Computed values

| compound | space group | system | method | result | observed |
|---|---|---|---|---|---|
| AgScS2 | R3m | (11-20) surface, 7.5 Å film | GGA-PBE | average nearest-neighbor distance ⟨dNN⟩ 2.436 Å; film thickness (nucleus to nucleus) 6.288 Å; shortest interatomic distance 2.382 Å | - |
| SnSi5C6 | P3m1, No. 156 | neutral silicon-on-carbon antisite (site 5 of 6), 36-atom cell, from the pure elements | GGA-PBE | defect formation energy 2.29 eV | - |
| AgCuIn6 | C2/m | (110) surface, 3.9 Å film | GGA-PBEsol | specific surface energy 0.59 J m-2 | - |
| L12 Ni3Fe | - | (111) surface plane, 8.2 Å film | GGA-PBE | work function φ 5.01 eV | - |
| Ca3Ag3AsP2 | P-62m, No. 189 | - | r2SCAN+D3(BJ) | calculated energy gap 0.00 eV | - |
| Cu3PdN | Pm-3m, No. 221 | - | GGA-PBE | a-axis lattice constant 3.889 Å; calculated density 8.782 g/cm^3; average nearest-neighbor distance ⟨dNN⟩ 2.106 Å; mean nearest-neighbour (NN) distance of copper for a coordination number of 2 1.944 Å | - |
| LaRhGe3 | I4mm | (100) surface, 8.8 Å film | r²SCAN | specific surface energy 1.04 J m-2 | - |
| 2H-moly disulfide | - | bismuth on the molybdenum site, under +1% of biaxial strain in the (0001) plane, 1 in 8 | r²SCAN | highest spin magnetic moment among all atomic sites 0.233 μB | - |
| Li7Sn2 | Cmmm, No. 65 | neutral lithium-on-tin antisite (next to 13 Li and 1 Sn), 36-atom cell, Sn-rich | GGA-PBE | defect formation energy 2.01 eV | - |
| vacancy-ordered double perovskite caesium hafnium chloride | - | tellurium on the chlorine site, 1 in 24 | vdW-DF-cx | calculated width of the largest electronic gap close to EF 2.315 eV; calculated energy gap between occupied and unoccupied states 0.000 eV | undoped Cs2HfCl6 (Fm-3m): optical gap 5.6 eV (powder, photoluminescence excitation maximum of the intrinsic 375 nm emission) |
| ordered SrTe0.75S0.25 | Pm-3m, No. 221 | barium on the strontium site (next to 6 Te), 1 in 16 | HSEsol | calculated width of the largest electronic gap close to EF 2.557 eV; calculated energy gap between occupied and unoccupied states 2.557 eV | - |
| rubidium graphite | P6/mmm, No. 191 | - | PET-MAD-S 1.6 (machine-learned potential) | formation enthalpy -0.14 eV atom⁻¹ | RbC8 (Fddd): formation enthalpy -48.5 kJ/mol (from graphite and excess metal) |
| MoAl5 | P6_322, No. 182 | silicon on the aluminum site (site 2 of 3), 1 in 30 | GGA-PBEsol | ΔE_sub 0.38 eV | - |
| ZnSnO3 | C2/m | (100) surface, 12.6 Å film | HSE06@PBE | IP 7.61 eV | - |
| orthorhombic silicon(IV) sulfide | - | indium on the silicon site, 1 in 16 | r2SCAN+D3(BJ) | total magnetic moment per cell 0.962 μB; highest spin magnetic moment among all atomic sites 0.058 μB | - |
| hexagonal close-packed aluminium | - | substitutional indium impurity, 3.12% In | GGA-PBEsol | N(E) within ~0.4 eV of EF 0.409 states/eV per atom | - |
| W2Ta2SeSTe6 | Pm, No. 6 | - | GGA-PBEsol | calculated density 9.253 g/cm^3; average nearest-neighbor distance ⟨dNN⟩ 2.670 Å; a-axis lattice constant 6.256 Å; b lattice parameter 3.361 Å; cell parameter along the c axis 13.72 Å; conventional unit cell angle β 92.35 ° | - |
| AuIn2 | - | (111)-oriented film, about 11 Å thick, with Si for the outermost In | GGA-PBE | work function φ 4.72 eV | - |
| HfZrSiGeO8 | I-4, No. 82 | - | GGA-PBE | conduction-band effective mass 1.59 m_0 | - |
| SiO2 | P21 | (100) surface, 4.3 Å film | r2SCAN+D3(BJ) | EA 2.36 eV | SiO2 (phase not stated): electron affinity 0.9 eV |
| CaMnSi | P4/nmm, No. 129 | neutral missing calcium atom, 24-atom cell, from the pure elements | SevenNet-0 (machine-learned potential) | defect formation energy 1.71 eV | - |
| gallium monosulfide | R-3m, No. 166 | nanosheet, 1 layer | LDA | calculated minimum direct energy gap 2.346 eV | GaS (3-layer polytype, R-3m): band gap 2.55 eV (film, room-temperature photoluminescence) |
| α-potassium acid fluoride | I4/mcm, No. 140 | oxygen on the fluorine site, 1 in 16 | r²SCAN | total magnetic moment per cell 1 μB | - |
| Zn3SSeTe | P3m1, No. 156 | neutral missing tellurium atom, 24-atom cell, from the pure elements | GGA-PBE | defect formation energy 2.57 eV | - |